Calculated properties

Crystal & Symmetry & Method & Result & experiment \\
\hline
YPaO$_{4}$ & #12 & DD-r²SCANH with spin-orbit coupling & DD-r2SCANH minimum direct gap minus fundamental gap 0.06 eV & - \\
Ca$_{3}$CrSbO$_{3}$ & #176 & r²SCAN+rVV10 & V/N 18 Å³/atom & - \\
CsZnNiF$_{6}$ & #74 & r2SCAN & mass density 4.62 g/cm³; formation energy with respect to competing phases 6 meV per atom; E$_{coh}$ 3.84 eV/atom & - \\
Ba$_{3}$Hf$_{2}$O$_{7}$ & #65 & HSE06+D3 & calculated energy gap 4.9 eV & - \\
Cd$_{3}$Te$_{2}$Cl$_{2}$ & #199 & HSE06 & calculated minimum vertical gap between the valence and conduction bands 2.63 eV & - \\
SbClF$_{8}$ & #2 & r²SCAN+rVV10 & V/N 14 Å³/atom & volume = 15.63 Å³/atom (diffraction) \\
TaTe2Br6 & P-1 & r2SCAN & E$_{form}$ -0.8 eV/atom & - \\
K$_{2}$PdBi$_{2}$ & #63 & r2SCAN & mass density 5.39 g/cm³; E$_{coh}$ 2.45 eV/atom; density of states at the Fermi level 0.453 per eV per atom & - \\